First-principles data

| Formula | Space group | System | measured | Method | Result |
|---|---|---|---|---|---|
| Pt₂S₂SeTe | Pm | substitutional arsenic on the tellurium site, 12.5% As-doped | - | PBE+D3(BJ) | lattice constant a 4.740 Å; lattice constant b 3.743 Å; lattice constant c 6.496 Å; mean distance from the doped site to its 3 nearest neighbours 2.507 Å; change in volume per atom -0.707 % |
| Sn₂SeTe | P2₁/m | - | - | r²SCAN+rVV10 | lattice constant a 9.328 Å; lattice constant b 4.282 Å; lattice constant c 12.84 Å; density 6.173 g/cm³; mean distance to the nearest neighbour 2.835 Å; β of the conventional cell 111.3 ° |
| wurtzite InN | P63mc | C substituting for N, 5.56% C | - | PBE | lattice constant a 3.583 Å; lattice constant c 5.817 Å; mean distance from the doped site to its 4 nearest neighbours 2.190 Å; change in volume per atom 0.472 % |
| WVGe₄ | F222 | - | - | PBE | lattice constant a 4.836 Å; lattice constant b 8.725 Å; lattice constant c 8.740 Å; density 9.462 g/cm³; mean distance to the nearest neighbour 2.588 Å; mean distance from W to its 10 nearest neighbours 2.760 Å |
| SbTiNbO₆ | P-1 | substitutional nitrogen on the oxygen site (site 4 of 6), 8.33% N-doped | - | r2SCAN | lattice constant a 4.869 Å; lattice constant b 5.543 Å; lattice constant c 8.697 Å; mean distance from the doped site to its 3 nearest neighbours 2.084 Å; change in volume per atom 1.753 % |
| InGaZnO₄ | R3m | substitutional cadmium on the gallium site, sublattice concentration 1/4 | - | PBE | lattice constant a 3.404 Å; lattice constant c 26.27 Å; mean distance from the doped site to its 5 nearest neighbours 2.170 Å; change in volume per atom 3.073 % |
| In₅AlP₆ | Pm | - | - | PBE | lattice constant a 7.209 Å; lattice constant b 4.160 Å; lattice constant c 10.19 Å |
| rock-salt GeC | - | - | - | PBEsol | lattice constant a 4.344 Å; density 6.859 g/cm³; mean distance to the nearest neighbour 2.172 Å; shortest distance between two atoms 2.172 Å |
| Ge₆STe₅ | P1 | - | - | PBEsol | lattice constant a 4.202 Å; lattice constant b 7.133 Å; lattice constant c 10.83 Å |
| VOBr | Pmmn | - | a = 3.38, b = 3.775, c = 8.425 Å (diffraction, on the paper's own axes), density = 4.53 g/cm³ (X-ray density) | PBE+D3(BJ) | lattice constant a 3.410 Å; lattice constant b 3.763 Å; lattice constant c 8.277 Å; density 4.591 g/cm³; mean distance to the nearest neighbour 2.132 Å; mean spacing of the layers 8.277 Å |
| Ti₂CN | R-3m | - | - | PBE | lattice constant a 3.030 Å; lattice constant c 14.89 Å |
| Ga₄TeSe₃ | P3m1 | substitutional tin on the gallium site (site 2 of 4), sublattice concentration 1/16 | - | PBE+D3(BJ) | lattice constant a 3.887 Å; lattice constant c 16.11 Å; mean distance from the doped site to its 4 nearest neighbours 2.695 Å; change in volume per atom 1.665 % |